hexagonal-diamond Ge (P63/mmc, #194), +2% uniaxial strain parallel to [1-100] / DFT (PBEsol) (remark: without LO-TO splitting) / highest zone-center phonon frequency 284 cm⁻¹ [measured: unstrained Ge (4-layer polytype, P63/mmc): highest zone-centre phonon 299 cm⁻¹ (powder, Raman)]
Cd7S5Te2 (R3m, #160) / PET-MAD-S 1.6 (machine-learned potential) (remark: without LO-TO splitting) / highest zone-center phonon frequency 293 cm⁻¹
ScZnGaSi (Pmmm) / DFT (PBEsol) (remark: without LO-TO splitting) / highest zone-center phonon frequency 327 cm⁻¹
ZrCuPdAl (F-43m, #216) / DFT (PBEsol) (remark: without LO-TO splitting) / highest zone-center phonon frequency 252 cm⁻¹
SrSn2Br5Cl (Cm), on the lattice of SrPb2Br5Cl / DFT (PBEsol) (remark: without LO-TO splitting) / highest zone-center phonon frequency 177 cm⁻¹
Zn4Sn3GeN8 (P1, #1) / PET-OMat-S+D3(BJ) (machine-learned potential) (remark: without LO-TO splitting) / highest zone-center phonon frequency 679 cm⁻¹
MnCo4Pd (P2/m) / r2SCAN meta-GGA (remark: without LO-TO splitting) / highest zone-center phonon frequency 307 cm⁻¹
Zr5S2Se6Te2 (P3m1, #156) / rVV10 (remark: without LO-TO splitting) / highest zone-center phonon frequency 298 cm⁻¹
SbSO (I4/mmm), -2% uniaxial strain along [110] / DFT (PBEsol) (remark: without LO-TO splitting) / highest zone-center phonon frequency 508 cm⁻¹
Cd2Ni3Si (R-3m), on the lattice of Mg2Ni3Si / HSE06 hybrid DFT (remark: without LO-TO splitting) / highest zone-center phonon frequency 405 cm⁻¹
In4NAs2P (P3m1, #156) / PET-MAD-S 1.6 (machine-learned potential) (remark: without LO-TO splitting) / highest zone-center phonon frequency 516 cm⁻¹
ordered MgSe0.2Te0.8 (I-4m2, #119) / DFT (PBEsol) (remark: without LO-TO splitting) / highest zone-center phonon frequency 289 cm⁻¹
Nb2Co3Al (Cmmm) / DFT (PBEsol) (remark: without LO-TO splitting) / highest zone-center phonon frequency 388 cm⁻¹
Ag2HgSnS3Se (Cm, #8), +1% uniaxial strain parallel to [010] / BEEF-vdW (remark: without LO-TO splitting) / highest zone-center phonon frequency 300 cm⁻¹
NaBiTe2 (R-3m) / HSE12 (remark: without LO-TO splitting) / highest zone-center phonon frequency 146 cm⁻¹
Ba2Nb2O7 (C2/m, #12) / r2SCAN meta-GGA (remark: without LO-TO splitting) / highest zone-center phonon frequency 890 cm⁻¹